First-principles data

With optB88-vdW, we obtain for a neutral Y interstitial in Y3Zr3TaN8 (R-3m) (60-atom cell) (remark: doubtful) a density of states within about 0.4 eV of the Fermi level of 0.162 states/eV per atom. With r2SCAN+rVV10, we obtain for ScBiFe2O6 (R3) a density of states within about 0.4 eV of the Fermi level of 0.034 states/eV per atom, a spin polarisation near the Fermi level of -45.22 % and a largest spin moment on one atom of 3.881 μB. With r2SCAN+SOC, we obtain for Bi substituting for Hf (site 2 of 2) in BaHf3N4 (P63/mmc) (1 in 18) a density of states within about 0.4 eV of the Fermi level of 0.251 states/eV per atom. With DFT-LDA, we obtain for Mo2CrMn3 (R-3m) a density of states within about 0.4 eV of the Fermi level of 1.366 states/eV per atom. Calculations on Nb4VC2N3 (Amm2) with HSE06 hybrid DFT yield a density of states within about 0.4 eV of the Fermi level of 0.402 states/eV per atom. With DFT (PBEsol), we obtain for NpGe3 (P4/mmm) a density of states within about 0.4 eV of the Fermi level of 1.369 states/eV per atom and a largest spin moment on one atom of 2.956 μB. With HSEsol+SOC, we obtain for La8As5P (I-4) a density of states within about 0.4 eV of the Fermi level of 0.720 states/eV per atom. Calculations on neutral Si on the Fe site (Si(Fe)) (14-fold site) in Fe12B5Si (Immm) (supercell size: 36 atoms) with r2SCAN meta-GGA (remark: doubtful: the cells may differ in a second way, such as a distortion that only some of them made, so their differences needn't come from the stated change) yield a density of states within about 0.4 eV of the Fermi level of 0.525 states/eV per atom, a spin polarisation near the Fermi level of -33.54 %, a net spin moment of the cell of 52.05 μB and a largest spin moment on one atom of 2.732 μB. With HSE06 hybrid DFT, we obtain for Zn on the Ga site (Zn(Ga)) (next to 8 Ga, 2 La and 2 Sc) in LaScGa6 (P4/mmm) (1/24 substitution) a density of states within about 0.4 eV of the Fermi level of 0.371 states/eV per atom. Calculations on the neutral As vacancy (V(As)) in HfRhAs (Pnma) (supercell size: 24 atoms) with r2SCAN meta-GGA yield a density of states within about 0.4 eV of the Fermi level of 0.369 states/eV per atom. With v2-sregTM, we obtain for neutral Ga on the Si site (Ga(Si)) (3-fold site) in Y3GaSi3 (Imm2) (supercell size: 35 atoms) a density of states within about 0.4 eV of the Fermi level of 0.455 states/eV per atom. Calculations on Hf3Si2 (P4/mbm) with HSE06 hybrid DFT yield a density of states within about 0.4 eV of the Fermi level of 0.500 states/eV per atom. With HSE06 hybrid DFT, we obtain for HfNi4Al3 (R-3m) a density of states within about 0.4 eV of the Fermi level of 0.373 states/eV per atom. Calculations on SrLaRh5As2 (P4/mmm) with DFT (PBEsol) yield a density of states within about 0.4 eV of the Fermi level of 0.514 states/eV per atom. With EV93, we obtain for the neutral La vacancy (V(La)) (next to 3 Ag and 10 Mg) in Mg4La2PtAg (Amm2) (supercell size: 32 atoms) a density of states within about 0.4 eV of the Fermi level of 0.601 states/eV per atom. Calculations on Ru substituting for Co in C15 TaCo2 (Fd-3m) (1 in 16) with r2SCAN meta-GGA yield a density of states within about 0.4 eV of the Fermi level of 1.014 states/eV per atom, a spin polarisation near the Fermi level of 2.16 %, a net spin moment of the cell of 24.25 μB and a largest spin moment on one atom of 1.589 μB. With DFT (PBEsol), we obtain for MnSn2 (I4/mcm) a density of states within about 0.4 eV of the Fermi level of 0.616 states/eV per atom, a spin polarisation near the Fermi level of -25.14 % and a largest spin moment on one atom of 2.261 μB. When it is measured, the ordered moment is 2.33 μB (for Mn, neutron diffraction). Calculations on Yb9Si13Ge2 (R3) (dopants far apart) with DFT (PBEsol) (remark: doubtful) yield a density of states within about 0.4 eV of the Fermi level of 3.069 states/eV per atom. With BEEF-vdW, we obtain for the neutral Ag vacancy (V(Ag)) in AgCu2 (Fd-3m) (supercell size: 24 atoms) a density of states within about 0.4 eV of the Fermi level of 0.304 states/eV per atom. Calculations on Sr2Pd4InAs3 (C222) with HSE06 hybrid DFT yield a density of states within about 0.4 eV of the Fermi level of 0.432 states/eV per atom. Calculations on B substituting for C (site 2 of 6) in Al4Hf2ZrC6 (R3m) (1 in 24) with r2SCAN meta-GGA yield a density of states within about 0.4 eV of the Fermi level of 0.128 states/eV per atom. With r2SCAN meta-GGA, we obtain for a neutral N-on-Cu antisite in Ca2CuN2 (I4/mmm) (25-atom cell) (remark: doubtful: the average over energy may be far from the value at the Fermi level itself, and can even change the other way) a density of states within about 0.4 eV of the Fermi level of 0.376 states/eV per atom. With DFT (PBEsol), we obtain for the neutral In vacancy (V(In)) in Sc10In3Sb3 (P-62m) (supercell size: 32 atoms) a density of states within about 0.4 eV of the Fermi level of 0.943 states/eV per atom. Calculations on the neutral Ga vacancy (V(Ga)) (4-fold site) in Ca2InGa3Al4 (P-4m2) (supercell size: 40 atoms) with TASK yield a density of states within about 0.4 eV of the Fermi level of 0.206 states/eV per atom.